At the GGA-PBEsol level, tetragonal SiZr2TiO8 in I-4, No. 82 shows an electron band mass of 2.23 mₑ. According to GGA-PBE, Hf2ZrTiN4 in P2/m (-1% biaxial strain in the (001) plane) has a calculated energy gap of 0.0 eV. At the GGA-PBE level, cubic Li3Sb in Fm-3m, No. 225 (remark: without LO-TO splitting) shows a maximum zone-center phonon frequency (no LO-TO splitting) of 332 cm⁻¹. At the revPBE level, SnSi5Ge6 in Pmm2 (remark: doubtful: it includes the strain energy of another functional's geometry) shows a formation energy of 0.1 eV per atom. At the GGA-PBEsol level, tetragonal NdMg in P4/mmm, No. 123 (-2% biaxial strain in the (001) plane) shows a strain along the (001) plane normal of 4.479 %. According to HSE06@PBE, monoclinic YGa3N4 in Cm, No. 8 has a calculated energy gap of 2.3 eV. According to SevenNet-0+D3(BJ) (machine-learned potential), monoclinic TiSi3O8 in C2/m, No. 12 (+0.75% biaxial strain in the (010) plane) has an E(ε) − E(0) of 1.403 meV/atom and an average of the two in-plane principal stresses (tension taken as positive) of 3.433 GPa. According to WC, monoclinic Si5GeN8 in Cc, No. 9 has an electron band mass of 0.69 mₑ. According to PET-MAD-S 1.6 (machine-learned potential), trigonal GaAl5As6 in P31m, No. 157 has a G_VRH of 39.69 GPa, a VRH-averaged elastic modulus E of 99.74 GPa, an elastic stiffness c11 of 127.4 GPa, an elastic stiffness c12 of 45.92 GPa, an elastic stiffness c13 of 30.21 GPa and an elastic stiffness c33 of 146.8 GPa. According to GGA-PBE, orthorhombic BaK2Si4 in Ima2, No. 46 (+1.5% biaxial strain in the (001) plane) has an E(ε) − E(0) of 1.368 meV/atom and an average of the two in-plane principal stresses (tension taken as positive) of 0.461 GPa. At the rev-vdW-DF2 level, trigonal SnReTe4 in P3m1, No. 156 shows a volume of 28 Å³ per atom. According to GGA-PBE, orthorhombic Al2CuMg in Cmcm, No. 63 has a volume of 17 Å³ per atom. Experimentally, it has a volume of 16.55 Å³/atom (diffraction). According to MACE-MPA-0 (machine-learned potential), rhombohedral Sn3SiGe4 in R3, No. 146 has a volume of 25 Å³ per atom. According to GGA-PBE, orthorhombic Al4NAs3 in Cmmm, No. 65 has a calculated energy gap of 0.0 eV. At the optB88-vdW level, infinite-layer FeSrO2 in P4/mmm, No. 123 (spins ferromagnetic) shows a total magnetic moment per atom of 0.8 μ_B/atom. At the MACE-MPA-0 (machine-learned potential) level, hexagonal MoWN2 in P-6m2, No. 187 shows a formation energy of -0.3 eV per atom. At the GGA-PBE level, orthorhombic Ti2AlLiO6 in Pmm2, No. 25 (at 9 GPa) (remark: doubtful) shows a mh* (harmonic average over directions) of 1.436 mₑ. According to r2SCAN meta-GGA, InAlN2 in P-6m2 has a length of lattice vector a of 3.557 Å, a lattice parameter c of 4.603 Å, a mass density of 5.590 g/cc, an average distance from each atom to its closest neighbor of 2.054 Å, a shortest In–neighbor distance in the first coordination shell of 2.054 Å and a maximum distance from In to its first-shell neighbors of 2.054 Å. At the LDA (VWN) level, monoclinic W2VSi6 in C2/m, No. 12 shows a N(E) within ~0.2 eV of EF of 0.310 states/eV per atom. According to GGA-PBEsol, Nb3AsP2 in C2 (+1.6% biaxial strain in the (001) plane) has an E(ε) − E(0) of 10.48 meV/atom and an average of the two in-plane principal stresses (tension taken as positive) of 6.586 GPa. According to SevenNet-0 (machine-learned potential), Hf5TaN6 in Amm2 (+1.6% biaxial strain in the (001) plane) has an E(ε) − E(0) of 8.389 meV/atom and an average of the two in-plane principal stresses (tension taken as positive) of 7.192 GPa. At the GLLB-SC level, monoclinic GeSi3O8 in C2/m, No. 12 shows a calculated Eg^dir of 6.553 eV. According to MACE-MPA-0 (machine-learned potential), orthorhombic PdPtFeMn in Cmmm, No. 65 has a formation energy of -0.1 eV per atom. At the PBE+U level, hexagonal Sn4Pt4Eu in P6_3/mmc, No. 194 shows a max. atomic spin moment ms of 6.710 μB.